DFT results

Formula; Symmetry; System; Functional; Result; observed
CdF7TlV; Cmcm; -; PBE+U; volume 15.5 Å³/atom; -
fergusonite NbO4Y; -; -; DFT (PBE); "density 5.410 g/cm³; mean distance to the nearest neighbour 1.960 Å; lattice constant a 7.139 Å; lattice constant b 11.09 Å; lattice constant c 5.127 Å; β of the conventional cell 132.0 °"; density 5.57 g/cm³ (β-fergusonite, calculated from cell), a = 7.645, b = 10.999, c = 5.317 Å (structure refinement by Weitzel & Schröcke, on the paper's own axes)
IrO5W; Amm2; +2% uniaxial strain along [010]; DFT (PBE); density of states within about 0.2 eV of the Fermi level 0.266 states/eV per atom; -
ilmenite-type MnGeO3; R-3; +1% uniaxial strain along [0001]; DFT (PBEsol); volume 10.5 Å³/atom; unstrained MnGeO3 (Pbca): volume 12.20 Å³/atom (diffraction)
In3N8Sc2Y3; Cm; -; r²SCAN+rVV10; electron effective mass 0.41 m_e; -
Pb2CGe; Cm; -; PET-MAD-S 1.6 (machine-learned potential); lowest optical phonon at the zone centre (negative if imaginary) 34.34 cm⁻¹; -
GeLi2MoO6; R-3; at 6 GPa; DFT (r2SCAN); change in volume -3.228 %; -
ordered Hf0.25Ti0.75Si0.75Ge0.25; Pm; -; DFT (r2SCAN); "density 6.362 g/cm³; mean distance to the nearest neighbour 2.524 Å; lattice constant a 5.084 Å; lattice constant b 3.689 Å; lattice constant c 6.665 Å; β of the conventional cell 90.47 °"; -
omega-phase Ti; -; -; SCAN; volume 17.0 Å³/atom; Ti (P63/mmc): volume 17.66 Å³/atom (diffraction)
CFeO2Sr; P4/mmm; -; DFT (PBEsol); "lattice constant a 3.988 Å; lattice constant c 3.617 Å; density 5.413 g/cm³; mean distance to the nearest neighbour 2.059 Å; shortest distance from O to its first shell of neighbours 1.994 Å; longest distance from O to its first shell of neighbours 1.994 Å"; -
Ga4Al3NAs6; R3m; at 1.5 GPa; CHGNet 0.3.0+D3(BJ) (machine-learned potential); volume 20.4 Å³/atom; -
Co3Ir2Ni; C2/m; +2.4% uniaxial strain along [001]; DFT (PBEsol); "longest distance from Ir to its first shell of neighbours 2.689 Å; mean transverse strain -0.645 %"; -